Simulation summary

Formula & Symmetry & experiment & Functional & Remark & Result \\
\hline
La$_{3}$Si$_{2}$ & P4/mbm, #127 & - & HSE & - & ΔH$_{f}$ -0.7 eV per atom \\
Bi2O2Se & I4/mmm & a = 3.88, c = 12.16 Å (tetragonal layered) & r2SCANh & - & unit-cell edge length a 3.880 Å; cell length c 12.248 Å \\
SnBaS$_{2}$ & P2$_{1}$/c, #14 & a = 6.092, b = 12.162, c = 6.246 Å (monoclinic, P21/c setting, powder XRD, on the paper's own axes) & optB88-vdW & - & unit-cell edge length a 6.138 Å; lattice constant b 12.260 Å; cell length c 6.282 Å; β 96.17 deg \\
orthorhombic calcium silicon nitride & - & optical gap = 4.16 eV (orthorhombic, approximate value, diffuse reflection spectrum) & r2SCAN0 & - & calculated E$_{g}$ (direct) 5.85 eV \\
ZnSO$_{4}$·7H$_{2}$O & P2$_{1}$2$_{1}$2$_{1}$, #19 & - & B3LYP & - & calculated E$_{g}$ (direct) 6.75 eV \\
sillenite bismuth silicon oxide & - & C44 = 24.7 GPa (cubic, single crystal, 298 K) & r2SCAN+rVV10 & - & C$_{33}$ 142 GPa; C$_{44}$ 27.2 GPa; C$_{66}$ 27.2 GPa \\
FeB-type titanium monosilicide & - & - & HSEsol & - & mean atomic volume 14 Å^3/atom \\
berthierite (FeSb2S4) & Pnma & - & HSEsol & in its own antiferromagnetic order & net magnetic moment μ 0.0 μB per atom \\
Cr2AlC MAX phase & P63/mmc & a = 2.863, c = 12.83 Å (powder XRD) & GGA-PBEsol & - & unit-cell edge length a 2.812 Å; cell length c 12.598 Å \\
EuSe2 & I4/mcm & a = 6.396, c = 7.859 Å (tetragonal, single crystal, 273 K, single-crystal X-ray diffraction) & r²SCAN & - & unit-cell edge length a 6.372 Å; cell length c 7.645 Å \\
HgCl & I4/mmm & volume = 27.35 Å³/atom (diffraction) & PBE+D3 & - & mean atomic volume 28 Å^3/atom \\
γ-InSe & R3m & - & RPBE & it relaxed far from the starting structure & mean atomic volume 39 Å^3/atom \\